Simulation summary

We ran vdW-DF3-opt1 on the (001) surface of Ti3Rh (Cmcm) (8.8 Å film) and found that its work function is 4.4 eV.

We ran r2SCAN+SOC on the (001) surface of YAu2 (I4/mmm) (8.9 Å film) and found that its work function is 4.7 eV.

We ran r2SCAN on the (100) Mo2WO6 surface (P42/mnm) (7.4 Å slab) and found that its work function is 6.2 eV.

When the (100) SnInZn2Ba surface (P4/nmm) (9.3 Å slab) is calculated with r2SCAN, the work function is 3.5 eV.

We ran OFR2 on the (10-11) Pd2Mo surface (R-3m) (11.9 Å slab) and found that its work function is 4.8 eV.

When the (100) surface of LaAg2Zn2 (I4/mmm) (8.5 Å film) is calculated with HSE06, the work function is 3.4 eV.

We ran HSE06 on the (10-10) ZnAg2La surface (R-3m) (7.9 Å slab) and found that its work function is 3.2 eV.

We ran rev-vdW-DF2 on a two-dimensional crystal of GeSeTe (P3m1) (layer count 2) (remark: doubtful) and found that its work function is 5.3 eV.

When a (11-20) film of V2IrC (about 7 Å thick (on the ordered crystal's own axes)) is calculated with r2SCAN, the work function is 4.2 eV.

We ran r2SCAN on the (111) surface of Te (Pm-3m) (9.1 Å film) and found that its work function is 4.6 eV. In the lab, Te (P3121) shows a work function of 4.7 eV (contact potential).

We ran PBEsol on the (100) surface of IrSi (P21/c) (16.8 Å film) and found that its work function is 5.0 eV. Measurements on IrSi (Pnma) find a work function of 5.08 eV (photoemission in UHV).

When a slab model of the (110) surface of AgAuCaSr (slab thickness of about 8 Å) is calculated with r2SCAN, the work function is 2.7 eV.

We ran PBEsol on the (100) MoGeSi surface (P4/nmm) (3.4 Å slab) and found that its work function is 4.3 eV.

We ran HSE06 on the (100) AgPd2Ti2 surface (P4/mbm) (11.1 Å slab) and found that its work function is 3.9 eV.

When the (11-20) Fe5Si surface (P-3m1) (5.9 Å slab) is calculated with r2SCAN, the work function is 4.8 eV.

When the (010) surface of Hf4O (Fdd2) (13.9 Å film) is calculated with SOGGA, the work function is 3.4 eV.

We ran vdW-DF-C09 on the (110) surface of RuCuAl2 (Fm-3m) (8.4 Å film) and found that its work function is 4.7 eV.

When the (11-20) surface of Hf2GaC (P63/mmc) (6.5 Å film) is calculated with HSE06, the work function is 3.3 eV.

We ran r2SCAN+SOC on the (100) PtV7 surface (I4/mmm) (8.4 Å slab) and found that its work function is 4.8 eV.

We ran r2SCAN on the (110) surface of Ca3Ir2B (C2/c) (12.2 Å film) and found that its work function is 2.9 eV.

We ran HISS on the (110) Rh5Hf4Sc surface (P4/mmm) (6.9 Å slab) and found that its work function is 4.2 eV.

When the (111) In2Hf6S surface (Fm-3m) (10.5 Å slab) is calculated with HSE06, the work function is 4.1 eV.

When the (11-20) HfSc3C2Sb2 surface (P3m1) (5.1 Å slab) is calculated with PBEsol, the work function is 3.9 eV.

When the (110) ZnCuLa4 surface (P4/mmm) (10.5 Å slab) is calculated with r2SCAN+SOC, the work function is 2.8 eV.